[r2SCAN+U+rVV10] Cu2CoO4 in Fd-3m: density = 5.95 g cm⁻³, signed distance to the hull of all other phases (positive above) = 82 meV per atom, DOS at EF = 0.03 per eV per atom
[r2SCAN+U] BaNi2F6 in P-31m (remark: the magnetic order is undecided): total magnetic moment per atom = 0.44 Bohr magnetons per atom
[G0W0@HSE06 with spin-orbit coupling] YAsSe in P4/nmm: G0W0 class margin = 1.67 eV
[hybrid DFT (HSE06)] BPS4 in I222: calculated minimum direct energy gap = 3.27 eV; vs experimental value: BPS4 (alloy, Ibam): band gap = 3.3 eV (UV-vis-NIR spectroscopy)
[hybrid DFT (HSE06)] Sr2ZnTeO6 in C2/m: calculated bandgap = 3.51 eV; vs experimental value: band gap = 4.14 eV (powder, 298 K, diffuse reflectance)
[r2SCAN+rVV10] ZnSnAsP in Cc: total magnetic moment per atom = 0.00 Bohr magnetons per atom
[DFT (r2SCAN)] Ti3Te2 in I4/mmm, (0 0 1)-oriented surface: surface energy σ = 0.06 J/m²
[DFT (r2SCAN)] ferroelectric RbH2PO4 in Fdd2: shear modulus of elasticity = 14 GPa, modulus of elasticity in tension = 35 GPa
[r2SCAN+rVV10] RbNaPbO3 in C2/c, (10-1) surface: surface energy σ = 0.65 J/m²
[DFT (r2SCAN)] Ti5Si3C in P63/mcm: bulk modulus B0 = 161 GPa
[diffusion Monte Carlo on cohesion (with LDA's fixed nodes)] Mg3P2 (trimagnesium diphosphide) in P-3m1: diffusion Monte Carlo cohesive energy = 3.06 eV per atom
[r2SCAN+rVV10] CHCl3 (trichloromethane) in Pnma: shear modulus of elasticity = 6 GPa, modulus of elasticity in tension = 14 GPa
[r2SCAN+U] Li5Fe3O8 in Cmc21 (remark: the magnetic order is undecided): total magnetic moment per atom = 0.00 Bohr magnetons per atom
[DFT (r2SCAN)] Mn2GaC MAX phase in P63/mmc: density = 7.04 g cm⁻³, signed distance to the hull of all other phases (positive above) = -12 meV per atom, atomization energy per atom = 4.39 eV per atom, DOS at EF = 0.39 per eV per atom; vs experimental value: density = 6.96 g/cm³ (theoretical density from lattice parameters)
[DFT (r2SCAN)] LaMg5Hg2 in Immm: average volume per atom = 24.2 Å3/atom
[r2SCAN+rVV10] RhPS in P213: relative mass loss Δm/m0 for the first S removal step = 19.3 %
[AFQMC on cohesion (with the RPA's size correction)] PbSnTe2 in P4/mmm: auxiliary-field QMC cohesive energy E_coh = 3.22 eV per atom, correlation fraction of the cohesive energy (E_coh^corr/E_coh) = 63 %
[DFT (r2SCAN)] Mn2Fe3Al in Cmmm: shear modulus of elasticity = 76 GPa, modulus of elasticity in tension = 190 GPa
[DFT (r2SCAN)] CsSb2S4 in P-1: bulk modulus B0 = 14 GPa
[DFT (r2SCAN)] Al7BN8 in Cm: formation energy per atom = -1.46 eV per atom
[r2SCAN+rVV10] ordered Mg0.5Cd0.5S in P-4m2: shear modulus of elasticity = 18 GPa, modulus of elasticity in tension = 49 GPa
[hybrid DFT (HSE06)] La2MgGeO6 in R-3: calculated minimum direct energy gap = 6.24 eV, density = 6.69 g cm⁻³, signed distance to the hull of all other phases (positive above) = 3 meV per atom
[a photovoltaic cell's simulation (drift-diffusion from r2SCAN and HSE06, with an input set by hand)] Ba3In2O6 in I4/mmm, light: lamp, lifetime: 1, gap: HSE06, bands: semilocal, shift: 0.14 (remark: with an input set by hand): PCE under the lamp = 0.38 %, open-circuit photovoltage under lamp light = 1.08 V, short-circuit photocurrent normalised to incident optical power from the lamp = 4 mA/W, J–V curve fill factor under lamp irradiation = 81 %
[DFT (r2SCAN)] MnPd15Sn4 in P4/mmm, (1 1 2)-oriented surface: surface energy σ = 1.46 J/m²